According to GGA-PBEsol, the monoclinic Co₅Ru (100) surface in C2/m (12.2-Å-thick slab) has a surface energy of 2.58 J/m². At the MACE-MPA-0 (machine-learned potential) level, monoclinic NiCo₃Si₂ in Pm shows an elastic Debye temperature of 543.2 K. At the PBE+D3(BJ) level, a neutral W-site vacancy (V_W) in rhombohedral MoWS₄ in R3m (24 atoms/cell) shows a mean outward shift of the defect site's first shell of neighbours of -0.001 Å and a largest shift of a host atom of 0.080 Å. At the GGA-PBE level, a neutral Cu-site vacancy (V_Cu) (site 2 of 2) in tetragonal CdCu₂SiSe₄ in I4̄ (32 atoms/cell) shows a calculated widest gap near the Fermi level of 0.636 eV and a calculated gap between filled and empty levels of 0.000 eV. According to GGA-PBEsol, monoclinic Ga₃AlIn₂Sc₄N₁₀ in Cm has a volume of 10.6 Å³ per atom. According to LDA, the (10-10) surface of MgAg in R-3m (4.3 Å film) has a surface energy of 0.99 J/m². At the SevenNet-0 (machine-learned potential) level, a neutral Sc-site vacancy (V_Sc) (next to 3 Se and 3 Te) in a sheet of Sc₃BiSe₂Te₃S (20-atom supercell, elemental reference states) (remark: doubtful: the cell, or its vacuum, may be too small for this result) shows a formation energy of 3.46 eV. According to rev-vdW-DF2, rhombohedral BiSnSbTe₄ in R3m has a lattice constant a of 4.404 Å and a lattice constant c of 41.70 Å. According to MEAM (force field), the L10 NiPd (110) surface (5.6-Å-thick slab) has a surface energy of 1.72 J/m². According to GGA-PBEsol, Pb3ZrTiSnO9 in Pm has an energy of mixing from Pb3ZrTi2O9 and Pb3ZrSn2O9 in the Pm structure of -0.122 meV/atom. According to GGA-PBE, a neutral Si-site vacancy (V_Si) (site 3 of 4) in orthorhombic TaTiSi₄ in Amm2 (30-atom supercell, elemental reference states) (remark: doubtful: it includes the strain energy of another functional's geometry) has a formation energy of 0.18 eV. At the LDA level, a (10-10) film of AlAs (about 14 Å thick) shows an electron affinity of 4.12 eV. According to GGA-PBE, the (010) face of monoclinic NiAl₃ (nickel trialuminide) in P2₁/m (4.3-Å-thick slab) has a work function of 4.14 eV. According to GGA-PBE, the δ-Ni₃Ta (100) surface (4.3-Å-thick slab) has a work function of 4.86 eV. According to SevenNet-0+D3(BJ) (machine-learned potential), alpha-quartz silicon dioxide has a formation energy of -2.87 eV per atom. When it is measured, the formation enthalpy is -910.6 kJ/mol (298.15 K, CODATA key value). According to rVV10, hexagonal Ni₂PAs in P6̄m2 has a density of states within about 0.2 eV of the Fermi level of 0.496 states/eV per atom and a mean Fermi velocity of 5.611 10⁵ m/s. At the LDA level, Sr substituting for K in KRb2Au3Sb2 in R-3m (1 in 4) shows a calculated widest gap near the Fermi level of 0.219 eV and a calculated gap between filled and empty levels of 0.000 eV. At the revPBE level, rhombohedral Al₅Ni₂ in R3̄m shows a density of states within about 0.2 eV of the Fermi level of 0.374 states/eV per atom. At the GGA-PBEsol level, the (110) surface of FePtNi2 in Pmmm (6.3 Å film) shows a surface energy of 2.07 J/m². At the HSE06@PBE level, the thortveitite-type indium germanate (110) surface (15.9-Å-thick slab) shows a calculated smallest direct gap of 3.347 eV. In experiments on bulk In2Ge2O7 (C2/m), the band gap is 4.43 eV. At the GGA-PBE level, hexagonal Nb₃S₄ in P6₃/m shows a lattice constant a of 9.647 Å and a lattice constant c of 3.384 Å. Experiment gives Nb3S4 (P63/m) a = 9.581, c = 3.375 Å (hexagonal). According to MACE-MPA-0 (machine-learned potential), cubic InAgPdLi in F4̄3m has a lowest optical phonon at the zone centre (negative if imaginary) of 102.2 cm⁻¹. According to r²SCAN, the (001) surface of SiGe in C2/m (13.4 Å film, hydrogen-capped) has an electron affinity of 3.68 eV. At the GGA-PBE level, the rutile-type zirconium dioxide (100) surface (12.3-Å-thick slab) shows an ionization potential of 7.51 eV. According to GGA-PBE, an atomically thin sheet of Mo₂WS₂Se₄ has a lattice constant a of 3.278 Å, a lattice constant b of 17.00 Å and a height between the outermost atoms of 3.370 Å. According to GGA-PBE, a neutral Zn antisite on the Zr site (Zn_Zr) in cubic ZnCu₂Zr₃ in Fd3̄m (24 atoms/cell) has a density of states within about 0.4 eV of the Fermi level of 0.963 states/eV per atom. According to GGA-PBE, an Al substitutional on Sn (Al_Sn) in monoclinic SnSi₃ in C2/m (1 in every 8 substituted) has a substitution energy of -0.50 eV. At the GGA-PBEsol level, a neutral Ba-site vacancy (V_Ba) in tetragonal Rh₂BaAsP in I4mm (25 atoms/cell) shows a mean outward shift of the defect site's first shell of neighbours of -0.026 Å and a largest shift of a host atom of 0.187 Å. At the r²SCAN level, a neutral N vacancy in Al3InN4 in P-43m (32-atom cell) shows a net spin moment of the cell of 1 μB and a largest spin moment on one atom of 0.058 μB. At the GGA-PBE level, neutral Cu at an interstitial site (Cuᵢ) in orthorhombic CdO (cadmium(II) oxide) in Imm2 (biaxially strained by -1% in the (110) plane, supercell of 32 atoms, oxygen-rich) (remark: doubtful: it includes the strain energy of another functional's geometry) shows a formation energy of 1.85 eV. At the vdW-DF-C09 level, a neutral Zn-site vacancy (V_Zn) in hexagonal ZnKP in P6₃/mmc (biaxial ε∥ = -1% on (0001), 24 atoms/cell) shows a net spin moment of the cell of 0.002 μB and a largest spin moment on one atom of 0.000 μB. At the GGA-PBE level, orthorhombic FeB (iron monoboride) in Pnma shows a density of states within about 0.2 eV of the Fermi level of 0.777 states/eV per atom, a spin polarisation near the Fermi level of -75.60 % and a largest spin moment on one atom of 1.183 μB. When it is measured, the ordered moment is 1.1 μB (for Fe, 4 K, magnetisation).